{"formula": "C6FI2N3O6", "sg": "C2", "case": "at 1 GPa", "xc": "rVV10", "V/N [Å3/atom]": 14.9}
{"formula": "Sc2TiO", "sg": "P6_3/mmc", "xc": "r2SCAN", "V/N [Å3/atom]": 16.0}
{"formula": "calcium metaniobate", "sg": "P4/mmm", "xc": "r2SCAN", "V/N [Å3/atom]": 13.4, "observed": "CaNb2O6 (Pbcn): volume 12.41 Å³/atom (diffraction)"}
{"formula": "MgCdSeTe", "sg": "R3m", "case": "+2% biaxial strain parallel to (10-10)", "xc": "r2SCAN", "V/N [Å3/atom]": 31.4}
{"formula": "Sc3RhPd2Ga3", "sg": "P-62m", "xc": "r2SCAN", "V/N [Å3/atom]": 16.9}
{"formula": "Mg2SiSe4", "sg": "Fd-3m", "xc": "optPBE-vdW", "V/N [Å3/atom]": 22.9}
{"formula": "InB5PSb5", "sg": "P3m1", "xc": "PBEsol", "V/N [Å3/atom]": 19.1}
{"formula": "Ca3Ta2O3Se4", "sg": "P6_3", "xc": "HSE12s", "V/N [Å3/atom]": 20.2}
{"formula": "Ta6Mo", "sg": "I4/mmm", "case": "P = 6 GPa", "xc": "WC", "V/N [Å3/atom]": 16.9}
{"formula": "PdAgGa2", "sg": "P4/mmm", "xc": "WC", "V/N [Å3/atom]": 15.4}
{"formula": "BaCu2Sn2", "sg": "P4/nmm", "xc": "PET-OMat-S (machine-learned potential)", "V/N [Å3/atom]": 24.0}
{"formula": "K2CuAuBr6", "sg": "I4/mmm", "xc": "PET-MAD-S 1.6 (machine-learned potential)", "V/N [Å3/atom]": 30.6}